According to r2SCAN+rVV10, PdSnTe (Pca21) has an atomic volume of 23.3 Å^3/atom.
According to r2SCAN+rVV10, Ba3Sc2WO9 (P-3m1) has an atomic volume of 13.8 Å^3/atom.
In the lab, YCuSi (P63/mmc) shows a volume of 18.49 Å³/atom (diffraction). According to DFT-r2SCAN, YCuSi (P63/mmc) has an atomic volume of 18.6 Å^3/atom.
According to r2SCAN+rVV10, Cs2PtAu (P-3m1) has an atomic volume of 36.5 Å^3/atom.
As measured, BaSiN2 (Cmce) has a volume of 15.09 Å³/atom (150 K, diffraction). According to r2SCAN+rVV10, BaSiN2 (Cmce) has an atomic volume of 15.1 Å^3/atom.
According to DFT-r2SCAN, CaGeP2 (I-42d) has an atomic volume of 23.1 Å^3/atom.
According to DFT-r2SCAN, LaLuCd2In2 (P3m1) has an atomic volume of 26.0 Å^3/atom.
According to DFT-PBE, Ca2Zr2S5 (P-3m1) has an atomic volume of 22.8 Å^3/atom.